TlSe-type TlInTe$_{2}$, under biaxial strain of +2% in the (110) plane by LDA => volume 30.9 Å³/atom; vs experiment: unstrained TlInTe2 (I4/mcm): volume 32.28 Å³/atom (diffraction)
Hf-Tl-Al-Bi compound HfTlAlBi$_{2}$ (P$\bar{4}$m2), under biaxial strain of -0.8% in the (100) plane by PBEsol => density of states within about 0.2 eV of the Fermi level 0.679 states/eV per atom, energy relative to the unstrained cell 0.761 meV/atom, mean in-plane stress, positive in tension -0.514 GPa
ordered Hf$_{0.5}$Zr$_{0.5}$SiSe$_{4}$ (Pmm2), 7.5 GPa by r2SCAN => density of states within about 0.4 eV of the Fermi level 0.226 states/eV per atom
FeCoPtNi (Pmmm), +0.8% biaxial strain in the (010) plane by PET-OMat-S (machine-learned potential) => volume 12.5 Å³/atom
ordered Y$_{3}$Sc$_{0.5}$In$_{0.5}$N$_{4}$ (P2/m) by WC => hole mass (harmonic mean over directions) 0.430 m_e
Ga$_{6}$PAs$_{5}$ (Cm), under biaxial strain of -0.75% in the (001) plane by PBE => volume 22.9 Å³/atom
Ag-Ni-Sn compound Ag$_{2}$NiSn (Pmm2) by PBEsol => volume 16.2 Å³/atom
Pd$_{6}$SiGe$_{2}$ (P3), under biaxial strain of +0.8% in the (0001) plane by PBE => strain normal to the (0001) plane -1.480 %
lanthanum aluminum oxide LaAlO$_{3}$ (Imma) by PBEsol => energy relative to the Pm-3m structure -5.41 meV/atom
Nb-Mo-Co-Ag compound Nb$_{3}$Mo$_{3}$CoAg (R3), under biaxial strain of +0.75% in the (0001) plane by PBE => volume 16.3 Å³/atom
Zr-In compound ZrIn (Pm$\bar{3}$m) by AM05 => calculated band gap 0.00 eV
niobium molybdenum nitride NbMoN$_{2}$ (P$\bar{6}$m2), under biaxial strain of -2% in the (0001) plane by PBEsol => lattice constant a 2.873 Å, lattice constant c 5.527 Å, density 9.113 g/cm³, mean distance to the nearest neighbour 2.149 Å, shortest distance from Mo to its first shell of neighbours 2.140 Å, longest distance from Mo to its first shell of neighbours 2.140 Å
ordered AlAs$_{0.8}$Sb$_{0.2}$ (R3m), +0.8% [0001] uniaxial strain by GFN1-xTB (tight binding) => volume 22.5 Å³/atom
calcium lanthanum aluminum oxide CaLaAlO$_{4}$ (I4mm) by r2SCAN => lowest optical phonon at the zone centre (negative if imaginary) 140.5 cm⁻¹
In$_{5}$AlP$_{4}$As$_{2}$ (P3m1) by r2SCAN => lattice constant a 4.162 Å, lattice constant c 20.54 Å, density 4.714 g/cm³, mean distance to the nearest neighbour 2.524 Å, shortest distance from Al to its first shell of neighbours 2.373 Å, longest distance from Al to its first shell of neighbours 2.519 Å
ordered In$_{0.25}$Ga$_{0.5}$Al$_{0.25}$As (Pm) by PET-OMAD-S (machine-learned potential) => volume 24.1 Å³/atom